crystal; symmetry; case; experiment; method; remark; result
BaMgZn2Ga2; P-3m1; -; -; r2SCAN meta-GGA; -; ρλ product along [001] 19.45 10⁻¹⁶ Ω m²
rhombohedral LaCu2Al; R-3m, No. 166; -; -; vdW-DF2; -; "density of states within about 0.2 eV of the Fermi energy 0.817 states/eV per atom; mean Fermi velocity ⟨vF⟩ 3.687 10⁵ m/s; modulus of rigidity (Hill average) 27.59 GPa; Hill-averaged Young's modulus 72.95 GPa; C11 121.5 GPa; C12 46.60 GPa"
cubic Nb3Ir; Pm-3n, No. 223; biaxially strained by +1% in the (001) plane; unstrained Nb3Ir (Pm-3n): volume 16.89 Å³/atom (diffraction); vdW-DF3-opt1; -; volume per atom 17.1 Å³ per atom
tetragonal CsLi2TeI; I4mm, No. 107; -; -; PET-OMAD-S (machine-learned potential); without LO-TO splitting; maximum zone-center phonon frequency (no LO-TO splitting) 345 cm^-1
BaMg2AgSi; I4mm; -; -; DFT (PBEsol); -; "basal-plane ρλ 19.19 10⁻¹⁶ Ω m²; ρλ product along [001] 17.60 10⁻¹⁶ Ω m²; Poisson's ratio from the Hill-averaged bulk and shear moduli 0.258; vL (polycrystal) 4.424 km/s; isotropic aggregate VS 2.527 km/s; θD from the mean sound velocity 288.3 K"
CuPN2; I-42d; -2.4% biaxial strain in the (110) plane, other dimensions held; -; DFT-LDA; -; "strain energy Es 20.50 meV per atom; average in-plane stress (σxx + σyy)/2 (tensile > 0) -15.55 GPa"
cubic ordered MgTe0.25Se0.75; Pm-3m, No. 221; biaxially strained by +1% in the (111) plane; -; PET-OMat-S (machine-learned potential); -; "strain energy Es 1.642 meV per atom; average in-plane stress (σxx + σyy)/2 (tensile > 0) 1.148 GPa"
tetragonal TaCuSi2; P4/nmm, No. 129; -; -; DFT (PBEsol); -; K0 184 GPa
Al4P2BiSb; P-4m2; -; -; HISS; -; electron effective mass 0.25 m_e
trigonal BaCaAg2Zn2; P-3m1, No. 164; -; -; DFT (PBEsol); -; K0 42 GPa
tetragonal Zr2RuHg; P4/mmm, No. 123; -; -; PET-MAD-S 1.6 (machine-learned potential); -; K0 118 GPa
rhombohedral COS; R3m, No. 160; -; a = 6.21, c = 5.87 Å (F0_2, below 135 K); HSE06+D3; -; "unit-cell parameter a 6.356 Å; c-axis length 5.885 Å; crystal density 1.453 g/cm3; average nearest-neighbour interatomic distance 1.290 Å; minimum distance from O to its nearest neighbors 1.162 Å; largest O–ligand distance in the first coordination shell 1.162 Å"
trigonal In2AuSn2; P3m1, No. 156; -; -; r2SCAN+SOC; -; volume per atom 26.1 Å³ per atom
hexagonal Mo2RhC; P63/mmc, No. 194; -; -; r2SCAN+SOC; -; volume per atom 12.9 Å³ per atom
trigonal SrBaCu2As2; P-3m1, No. 164; -; -; DFT (PBEsol); -; volume per atom 22.9 Å³ per atom
monoclinic AuAg4Sb; P2/m, No. 10; -; -; HSE03; -; density of states within about 0.4 eV of the Fermi energy 0.249 states/eV per atom